Mg5In2 in Ibam; r2SCAN+rVV10; mass per unit volume 3.67 g/cm^3; E_hull (compound itself excluded from the hull) 2 meV/atom; cohesive energy per atom 2.17 eV/atom; density of states at the Fermi level 0.35 per eV per atom
FeSi-type RuSi in P213; HSE06; calculated min. direct gap 0.83 eV [measured: band gap 0.26 eV (electrical transport)]
MgTi4C2N3 in Immm, (001) surface; the study of adsorption in HSE06+D4 (starting from r2SCAN's structures); H adsorption energy (HSE06+D4) -0.32 eV; Cl adsorption energy (HSE06+D4) -1.13 eV; HSE06+D4 adsorption energy difference (H minus Cl) 0.80 eV
Al1 Ca7 in Fm-3m; r²SCAN; net magnetic moment μ 0.00 μB per atom
Ga11 In12 P23 Si2 in Pm; r²SCAN; net magnetic moment μ 0.00 μB per atom
Cr1 O4 V2 in P1; r²SCAN; ΔH_f -2.37 eV/atom
In6 K2 Na1 Sc9 Se18 in Cmcm; HSE06; calculated energy band gap 1.08 eV
CsNa2Lu7O12 in C2/m; HSE06; calculated energy band gap 5.56 eV
Bi1 Cs3 S3 in P213, (1 0 0) facet; r²SCAN; E_vac − E_VBM 3.94 eV
C27 Hf1 V26 in Fm-3m; PBEsol; V/N 8.8 Å3/atom
Br1 P1 Se1 in P21/c; r2SCAN+rVV10; mass per unit volume 3.81 g/cm^3; E_hull (compound itself excluded from the hull) 17 meV/atom; cohesive energy per atom 2.77 eV/atom
Ga1 Pt1 Ta1 in F-43m, (2 1 0) facet; PBEsol; vacuum work function 4.45 eV
EuPd15Se32 in P1; r2SCAN+rVV10 (remark: the magnetic order is undecided); largest atomic magnetic moment 6.70 Bohr magnetons; μ_0M 0.08 T; energetic preference for ferromagnetism over the lowest-lying alternative ordering 0.0 meV per magnetic atom
C12 Ge1 Si11 in Pm; r2SCAN+rVV10; V/N 10.4 Å3/atom
Cu1 O6 Ru1 Sr2 in Cm; r²SCAN; mass per unit volume 6.08 g/cm^3; E_hull (compound itself excluded from the hull) 31 meV/atom; cohesive energy per atom 4.98 eV/atom
Fe2 Si2 Sm1 in I4/mmm; r²SCAN; compression modulus 125 GPa